Calculated properties

* CsAgSe4 (010) (space group #19), film thickness 8.9 Å: PBEsol+D3(BJ) (remark: doubtful: the cell's symmetry or starting geometry may have kept it from a lower structure) ionization energy 4.03 eV
* RhPoBr, neutral vacant rhodium site in a sheet, supercell of 36 atoms: HISS ionization energy 5.92 eV
* Al4PAs2Sb (space group I-42m), (100) surface, 5.7 Å film: PBEsol+D3(BJ) ionization energy 5.49 eV
* Se (111) (space group #221), film thickness 9.7 Å: hybrid DFT (HSE06) ionization energy 6.33 eV; vs experiment: Se (P3121): ionisation energy = 6 eV (photoemission threshold)
* MgZn2Se3 (100) (space group #119), film thickness 6.1 Å: PBEsol+D3 ionization energy 5.83 eV
* ordered Cd0.5Hg0.5S (110) (space group #122), film thickness 4.1 Å: optB88-vdW ionization energy 5.83 eV
* RbMgBi (100) (space group #129), film thickness 4.9 Å: DFT (PBEsol) ionization energy 2.90 eV
* Li2WO4-IV (space group C2/c), (100) surface, 9.8 Å film: sX-LDA ionization energy 7.17 eV
* Si (010) (space group #11), film thickness: 7.7 Å, termination: H: DFT (PBEsol) ionization energy 5.09 eV
* BaCuSeF (100) (space group #129), film thickness 8.3 Å: DFT (LDA) ionization energy 3.78 eV; vs experiment: BaCuSeF (P4/nmm): ionisation energy = 5.17 eV (film, XPS/UPS)
* Cu2CdSiS2Te2 (space group Fmm2), (110) surface, 11.5 Å film: hybrid DFT (HSE06) ionization energy 5.87 eV
* CaZrO3, (010)-oriented film, film thickness ~10 Å, plane indexed on the ordered lattice, Zn replacing the outermost Ca atoms: mBEEF ionization energy 6.42 eV
* SrCrMn2F8 (100) (space group #65), film thickness 7.0 Å: DFT (PBEsol) (remark: not the ground state) ionization energy 3.78 eV
* SrV2O6 (001) (space group #15), film thickness 8.4 Å: PBEsol+U ionization energy 6.26 eV
* CaZrV2O8 (100) (space group #119), film thickness 3.5 Å: hybrid DFT (HSE06) ionization energy 8.16 eV
* NaCuZrTe3 (100) (space group #62), film thickness 14.7 Å: hybrid DFT (HSE06) ionization energy 3.95 eV